When gold (Fm-3m) is calculated with rVV10, the average volume per atom is 18.6 A^3/atom. In the lab, it shows a volume of 16.96 Å³/atom (diffraction).
We ran r²SCANh on cesium lithium sulfate (Pnma) and found that its average volume per atom is 16.0 A^3/atom. As measured, it has a volume of 16.25 Å³/atom (diffraction).
We ran rVV10 on YFe3 (R-3m) and found that its length of lattice vector a is 5.089 Å and its c-axis length is 24.299 Å. Experimentally, it has a = 5.133, c = 24.6 Å (PuNi3 type).
When oldhamite (calcium sulfide) is calculated with r²SCANh, the total (electronic + ionic) dielectric constant is 10.5. In experiments on CaS (Fm-3m), the static permittivity is 9.3.
We ran r2SCAN on C15 MgCu2 and found that its average volume per atom is 14.0 A^3/atom. In experiments on MgCu2 (Fd-3m), the volume is 14.42 Å³/atom (diffraction).
When niobium iron antimonide (F-43m) is calculated with B3LYP, the Debye temp. is 393 K. Experiment gives it a Debye temperature of 375 K (polycrystal, calorimetric, C/T vs T² fit below 11 K).
When CaZn2P2 (P-3m1) is calculated with rev-vdW-DF2, the enthalpy of formation is -0.74 eV atom⁻¹.
When orthorhombic calcium stannate is calculated with BEEF-vdW, the enthalpy of formation is -2.27 eV atom⁻¹.
When Ca3Al2Si3O12 (Ia-3d) is calculated with r²SCAN+D3, the high-frequency dielectric constant ε∞ is 3.05.
When FeGe(OH)6 (P1) is calculated with vdW-DF-cx, the magnetization M is 0.29 μB per atom.
When SrIn2As2 (P63/mmc) is calculated with PBE0, the shear modulus (isotropic average) is 33.6 GPa, the tensile modulus (isotropic) is 82.6 GPa, the isotropic Poisson ratio ν is 0.228, the second-order elastic constant C11 is 98.0 GPa, the second-order elastic constant C12 is 27.3 GPa and the second-order elastic constant C13 is 27.2 GPa.
We ran HSE06 on marcasite-type RuSb2 (Pnnm) and found that its enthalpy of formation is -0.42 eV atom⁻¹. In the lab, it shows a formation enthalpy of -50.4 kJ/mol (give or take 0.016, by direct synthesis calorimetry).
When Sm4GaSbS9 (Aea2) is calculated with optB86b-vdW, the length of lattice vector a is 13.654 Å, the b-axis length is 13.967 Å and the c-axis length is 14.193 Å. Experimentally, it has a = 13.64, b = 13.983, c = 14.166 Å (293 K, diffraction, on the paper's own axes).
When α-manganese molybdate is calculated with optB86b-vdW, the enthalpy of formation is -1.95 eV atom⁻¹. Experiment gives it a formation enthalpy of -290.7 kcal/mol (298 K).
We ran HSEsol on CaTa4O11 (P6322) and found that its high-frequency dielectric constant ε∞ is 4.40.
When Heusler Ru2TiSn is calculated with vdW-DF3-opt2, the enthalpy of formation is -0.56 eV atom⁻¹.
When brown phase BaNd2CuO5 is calculated with HSE06, the total (electronic + ionic) dielectric constant is 22.6. In experiments on it, the static permittivity is 22.1 (ceramic, microwave frequency).
When rhombohedral perovskite cesium germanium iodide is calculated with r2SCAN, the average volume per atom is 44.7 A^3/atom. In the lab, it shows a volume of 42.79 Å³/atom (293 K, diffraction).
When Sr-åkermanite (strontium magnesium disilicate) is calculated with PBEsol, the average volume per atom is 13.7 A^3/atom. When it is measured, the volume is 13.81 Å³/atom (293 K, diffraction).
When CuHg(SeO3)2 (P21/c) (on the r2SCAN structure) is calculated with HSE06, the calculated smallest direct gap is 3.86 eV.
When niobium triselenide (P21/m) is calculated with revPBE+D3, the length of lattice vector a is 9.745 Å, the b-axis length is 3.430 Å, the c-axis length is 15.143 Å and the unit cell parameter beta is 107.37 deg.
We ran rVV10 on AlTi4N3 MAX phase and found that its shear modulus (isotropic average) is 148 GPa, its tensile modulus (isotropic) is 354 GPa, its isotropic Poisson ratio ν is 0.198, its second-order elastic constant C11 is 395 GPa, its second-order elastic constant C12 is 101 GPa and its second-order elastic constant C13 is 103 GPa. In the lab, AlTi4N3 (P63/mmc) shows a shear modulus of 127 GPa (polycrystal, under 1 vol% TiN), a Young's modulus of 310 GPa (polycrystal, under 1 vol% TiN) and a Poisson's ratio of 0.22.
When cubic CsPbCl3 (Pm-3m) (on the r2SCAN+rVV10 structure) is calculated with RPA, the bulk modulus B0 is 26 GPa. In the lab, CsPbCl3 (Pm-3m) shows a bulk modulus of 20.5 GPa (cubic perovskite, single crystal, 323 K, adiabatic, Hill average from single-crystal elastic constants, ultrasonic pulse).
We ran PET-OMATPES (a learned potential that was trained on r²SCAN), at its own relaxed structure and not DFT's on zirconium nickel tin half-Heusler and found that its average volume per atom is 19.1 A^3/atom. As measured, it has a volume of 18.91 Å³/atom (diffraction).